According to HSE, a (0001)-oriented surface of Co (cobalt) (P6/mmm, No. 191) (8.0 Å thin film) (remark: doubtful: the cells may be in different spin or electronic states, so their differences needn't come from the stated change) has a work function of 4.12 eV. In the lab, Co (hcp, P63/mmc) shows a work function of 5.1 eV ((0001) face, 300 K, photoemission).
According to AM05, the (001) Ni5Pd2Pt2 surface (C2/m, No. 12) (11.0 Å thin film) has a work function of 5.04 eV.
At the HSE level, the (11-20) Cu4Ga2ScZr surface (P-6m2, No. 187) (6.2 Å thin film) shows a work function of 4.48 eV.
At the GGA-PBEsol level, a slab model of the (100) surface of RhRu5 (t_film ≈ 12 Å, surface ∥ parent {10-11}_hex, Ag replacing the outermost Ru) shows a work function of 5.00 eV.
At the r²SCAN level, the (001) surface of Ba4Sr2Ca3 (C2/m) (9.9 Å film) shows a work function of 2.34 eV.
At the r²SCAN+SOC level, the (100) surface of Ta3W2Mo (P2/m) (5.6 Å film) shows a work function of 3.91 eV.
At the BEEF-vdW level, a (100) film of La3Pd (about 7 Å thick, with Y for the outermost La) shows a work function of 3.18 eV.
According to TM, the (110) IrRu2Si3 surface (P4/mmm, No. 123) (10.4 Å thin film) has a work function of 4.86 eV.